Ag2CrO4 in I-42m | r²SCAN | Vzz(Ag) 4.65 ×10²¹ V/m² | Ag quadrupolar asymmetry parameter ηQ 0.00 | Vzz(Cr) 0.14 ×10²¹ V/m² | Cr quadrupolar asymmetry parameter ηQ 0.00 | absolute value of the nuclear quadrupole coupling constant of chromium 0.509 MHz | highest NQR transition frequency for Cr 0.255 MHz [experiment: Ag2CrO4 (Pnma): field gradient asymmetry = 0.28 (for Cr, at 295 K, by nuclear magnetic resonance), quadrupole coupling = 4.1 MHz (for Cr, for ⁵³Cr, at 295 K, by nuclear magnetic resonance)]
Cu2PtMg8 in C2/m | r²SCAN | Vzz(Cu) 1.35 ×10²¹ V/m² | Cu quadrupolar asymmetry parameter ηQ 0.73 | absolute value of the nuclear quadrupole coupling constant of copper 7.21 MHz | highest NQR transition frequency for Cu 3.91 MHz
BaPdIn in Pbcm | r²SCAN | Vzz(Ba) -9.37 ×10²¹ V/m² | Ba quadrupolar asymmetry parameter ηQ 0.04 | absolute value of the nuclear quadrupole coupling constant of barium 53.4 MHz | highest NQR transition frequency for Ba 26.7 MHz | Vzz(Pd) 9.97 ×10²¹ V/m² | Pd quadrupolar asymmetry parameter ηQ 0.05
Zn3Au2Ni2 in C2/m | r²SCAN | Vzz(Ni) -0.76 ×10²¹ V/m² | Ni quadrupolar asymmetry parameter ηQ 0.43 | absolute value of the nuclear quadrupole coupling constant of nickel 2.98 MHz | highest NQR transition frequency for Ni 1.54 MHz